Simulation summary

We ran optB86b-vdW on Heusler InHfPd2 and found that its volume per atom is 17.5 Å^3/atom. Experimentally, Mn2O3 (Pbca) has a volume of 10.44 Å³/atom (diffraction). When Mn2O3 (manganic oxide) [Pbca] is calculated with r²SCAN0, the volume per atom is 10.3 Å^3/atom. Measurements on In2Na2GeSe6 (Cc) find a band gap of 2.47 eV (monoclinic). When In2Na2GeSe6 [Cc] is calculated with DFT-HSE06, the calculated direct band gap is 2.49 eV. When Cs2HfF6 [P-3m1] is calculated with PET-OMAD, harmonic, on a structure that the potential relaxed and DFT didn't (remark: without LO-TO splitting), the highest-frequency Γ mode without LO–TO splitting is 571 cm⁻¹. As measured, Na2Ti6O13 (C2/m) has a formation enthalpy of -6320 kJ/mol (powder, 298.15 K, hydrofluoric acid solution calorimetry). When Na2Ti6O13 [C2/m] is calculated with vdW-DF2, the formation energy from the elements is -3.21 eV atom⁻¹. When Sb (R-3m) is measured, the longitudinal speed of sound is 3140 m/s (rhombohedral, 293 K), the transverse speed of sound is 1800 m/s (α-As type) and the Debye temperature is 204 K (calorimetric, heat capacity fit). We ran revPBE+D3 on gray antimony (Sb) and found that its sound velocity, longitudinal is 3.75 km/s, its transverse sound velocity is 2.26 km/s and its Debye temperature θD is 226 K. Measurements on AgAlTe2 (I-42d) find a band gap of 2.2 eV (chalcopyrite). We ran HSE06 with spin-orbit coupling on AgAlTe2 [I-42d] (on the r2SCAN+rVV10 structure) and found that its calculated band gap Eg is 1.92 eV. Experiment gives AlCe3 (P63/mmc) a = 7.05, c = 5.462 Å (α, A3). We ran LAK on AlCe3 [P63/mmc] and found that its unit cell dimension a is 7.089 Å and its unit cell dimension c is 5.575 Å. In the lab, HgGa2Se4 (I-4) shows a band gap of 1.95 eV. When defect chalcopyrite HgGa2Se4 [I-4] (on the r2SCAN+rVV10 structure) is calculated with QSGW, the calculated band gap Eg is 2.48 eV. We ran rev-vdW-DF2 on MnGeAs2 [I-42d] and found that its calculated direct band gap is 0.68 eV. When tetragonal ferrous telluride is calculated with LAK (remark: in its own antiferromagnetic order), the net magnetization is 0.00 μ_B/atom. As measured, Cr2Nb (Fd-3m) has a formation enthalpy of -5 kcal/mol (298 K). When C15 Cr2Nb is calculated with PET-OMat (a learned potential that was trained on PBE), at its own relaxed structure and not DFT's, the formation energy from the elements is -0.04 eV atom⁻¹. Measurements on LiCoO2 (R-3m) find a = 2.815, c = 14.05 Å (hexagonal, ordered rocksalt, 298 K). We ran r²SCANh on layered lithium cobalt dioxide [R-3m] and found that its unit cell dimension a is 2.796 Å and its unit cell dimension c is 13.951 Å. When TeI4 [I41/amd] is calculated with HSEsol, the volume per atom is 42.9 Å^3/atom. As measured, Ga2O3 (C2/m) has a formation enthalpy of -1089 kJ/mol (298 K, Kubaschewski thermochemical tables). When β-gallium sesquioxide [C2/m] is calculated with rVV10, the formation energy from the elements is -1.96 eV atom⁻¹. Experiment gives FeSi2 (Cmce) a Debye temperature of 613 K (calorimetric). We ran DFT (LDA) on FeSi2 [Cmce] and found that its sound velocity, longitudinal is 8.68 km/s, its transverse sound velocity is 5.22 km/s and its Debye temperature θD is 752 K. Experiment gives Hf2SnC (P63/mmc) a Young's modulus of 237 GPa. We ran r²SCANh on hafnium tin carbide MAX phase and found that its shear modulus (isotropic average) is 91.2 GPa, its isotropic Young's modulus is 228 GPa, its Poisson coefficient ν in the isotropic approximation is 0.249, its C11 is 259 GPa, its C12 is 75.8 GPa and its C13 is 108 GPa. In experiments on SnMnRh2 (Fm-3m), the saturation moment per atom is 0.775 μB (L2_1). When Heusler SnMnRh2 [Fm-3m] is calculated with RPBE (remark: in its own antiferromagnetic order), the net magnetization is 0.00 μ_B/atom. Experimentally, Er (P63/mmc) has an ordered moment of 9 μB (hcp, for Er, neutron diffraction). We ran optB88-vdW on Er (elemental erbium) [P63/mmc] (remark: 4f moments left out) and found that its spin magnetic moment μS on the erbium atom is 0.00 μB. We ran r²SCAN0 on Al2Mo3O12 [P21/c] and found that its calculated band gap Eg is 6.62 eV. Measurements on NaSi3BO8 (P-1) find a volume of 11.33 Å³/atom (diffraction). We ran revPBE on reedmergnerite (NaSi3BO8) and found that its volume per atom is 12.2 Å^3/atom. Experiment gives KNbO3 (Pm-3m) a C44 of 90 GPa (cubic, high-temperature cubic phase). We ran rVV10 on KNbO3 (potassium metaniobate) [Pm-3m] and found that its C33 is 383 GPa, its C44 is 91.5 GPa and its C66 is 91.5 GPa. Measurements on LaRhO3 (Pnma) find a volume of 12.43 Å³/atom (294 K, diffraction). When orthorhombic lanthanum rhodium oxide is calculated with MS2, the volume per atom is 12.4 Å^3/atom. Experimentally, Cr3Si (Pm-3n) has a C44 of 128.7 GPa (single crystal, ultrasonic wave speeds). When Cr3Si [Pm-3n] is calculated with vdW-DF3-opt2, the C33 is 497 GPa, the C44 is 144 GPa and the C66 is 144 GPa.